Task: estimate the PET-MAD-S 1.6+D3(BJ) (machine-learned potential) result for tetragonal GaAlAs$_2$ [P$\bar{4}$m2].
Answer: volume per atom 22.5 Å^3/atom

Task: estimate the PET-MAD-S 1.6 (machine-learned potential) result for orthorhombic Ta$_5$NbC$_6$ [Pmmm] (+0.75% biaxial strain in the (001) plane).
Answer: volume per atom 11.2 Å^3/atom

Task: estimate the PET-MAD-S 1.6 (machine-learned potential) result for LiLa2TaO6 [P21/c] (+2% biaxial strain in the (001) plane).
Answer: volume per atom 13.1 Å^3/atom

Q: What does PBEsol give for trigonal Pt$_3$In$_5$Al [P3m1] (-0.5% uniaxial strain along [0001])?
A: The volume per atom is 20.8 Å^3/atom.

Q: What does PBE give for C15 ScAl$_2$ [Fd$\bar{3}$m]?
A: The volume per atom is 18.2 Å^3/atom.

Task: estimate the PBE result for tetragonal Li$_2$Mg$_3$As$_2$Se [P4/mmm].
Answer: volume per atom 19.0 Å^3/atom

Task: estimate the PBE result for hexagonal NaLiS$_2$ [P6$_3$/mmc].
Answer: volume per atom 19.5 Å^3/atom

Task: estimate the PBE+D3(BJ) result for 3R-GaSe (+2% biaxial strain in the (0001) plane).
Answer: volume per atom 25.1 Å^3/atom
As measured, unstrained GaSe (P63/mmc) has a volume of 24.13 Å³/atom (diffraction).

Q: What does r2SCAN give for orthorhombic WTiS$_4$ [Imma] (at 5 GPa)?
A: The volume per atom is 17.5 Å^3/atom.

Q: What does PBEsol give for trigonal GaIn$_2$N$_3$ [P3m1]?
A: The volume per atom is 14.1 Å^3/atom.

Task: estimate the PBEsol result for hexagonal Zr$_3$Al$_3$C$_5$ [P6$_3$/mmc].
Answer: volume per atom 12.0 Å^3/atom

Q: What does SevenNet-l3i5 (machine-learned potential) give for trigonal Cu$_4$InGa$_3$O$_8$ [P$\bar{3}$m1] (-1% biaxial strain in the (10-10) plane)?
A: The volume per atom is 11.9 Å^3/atom.

Q: What does PET-OMAD-S (machine-learned potential) give for BaLaAl8 [Cmmm]?
A: The volume per atom is 21.7 Å^3/atom.

Q: What does r2SCAN give for stannite-type Cu$_2$CdSnSe$_4$?
A: The volume per atom is 24.5 Å^3/atom.
When Cu2CdSnSe4 (I-42m) is measured, the volume is 24.26 Å³/atom (diffraction).

Q: What does PET-OMAD-S+D3(BJ) (machine-learned potential) give for rhombohedral HgZnSeTe [R3m] (+1.2% biaxial strain in the (0001) plane)?
A: The volume per atom is 27.7 Å^3/atom.

Task: estimate the PBE+D4 result for rhombohedral InGaTe$_2$ [R3m].
Answer: volume per atom 32.2 Å^3/atom

Q: What does r2SCAN give for tetragonal Re$_3$Ir [I4/mmm] (-1% biaxial strain in the (001) plane)?
A: The volume per atom is 14.4 Å^3/atom.

Q: What does PBE+D3(BJ) give for WMoS2Se2 [P-6m2] (+1% biaxial strain in the (0001) plane)?
A: The volume per atom is 18.8 Å^3/atom.

Q: What does MACE-MPA-0 (machine-learned potential) give for orthorhombic CoFe [Imma] (+1.6% biaxial strain in the (001) plane)?
A: The volume per atom is 11.9 Å^3/atom.
Experiment gives unstrained CoFe (Pm-3m) a volume of 11.66 Å³/atom (diffraction).

Q: What does PBEsol give for trigonal Hg$_2$SeTe [P3m1] (-2.4% uniaxial strain along [11-20])?
A: The volume per atom is 31.6 Å^3/atom.

Q: What does CHGNet 0.3.0 (machine-learned potential) give for orthorhombic HfTiV$_2$O$_8$ [C222]?
A: The volume per atom is 12.3 Å^3/atom.

Q: What does PET-OMAD-S (machine-learned potential) give for orthorhombic In$_3$Sn [Cmmm] (+1.5% biaxial strain in the (010) plane) (remark: doubtful: it relaxed to a cell whose proportions differ from the given one's by over 8%)?
A: The volume per atom is 25.8 Å^3/atom.

Task: estimate the rev-vdW-DF2 result for rhombohedral PbTiS$_3$ [R3m].
Answer: volume per atom 22.1 Å^3/atom

Task: estimate the vdW-DF-cx result for rhombohedral CaSrNF [R3m].
Answer: volume per atom 17.0 Å^3/atom

Task: estimate the r2SCAN result for trigonal Sn$_2$SiGe$_3$ [P3m1].
Answer: volume per atom 26.2 Å^3/atom

Task: estimate the PET-OMat-S (machine-learned potential) result for Ni4GeSi3 [Pm] (-0.8% uniaxial strain along [001]).
Answer: volume per atom 12.5 Å^3/atom

Task: estimate the revPBE+D4 result for rhombohedral MgS$_2$ [R$\bar{3}$m] (started as R-3m).
Answer: volume per atom 19.9 Å^3/atom

Task: estimate the PBE result for tetragonal SmZnSi [P4/nmm].
Answer: volume per atom 21.0 Å^3/atom

Task: estimate the MACE-MPA-0+D3(BJ) (machine-learned potential) result for orthorhombic Sr$_2$ZrTiO$_6$ [Pmm2].
Answer: volume per atom 13.5 Å^3/atom

Q: What does PBE give for orthorhombic GaAlNAs [Pmm2] (+0.75% biaxial strain in the (001) plane)?
A: The volume per atom is 16.7 Å^3/atom.

Q: What does MACE-MPA-0 (machine-learned potential) give for orthorhombic Pd$_4$GeSi [Pmmn] (at 2 GPa)?
A: The volume per atom is 14.7 Å^3/atom.

Task: estimate the GFN1-xTB (tight binding) result for bcc Nb (at 15 GPa).
Answer: volume per atom 17.2 Å^3/atom
Measurements on Nb (Im-3m) at ambient pressure find a volume of 18.56 Å³/atom (diffraction).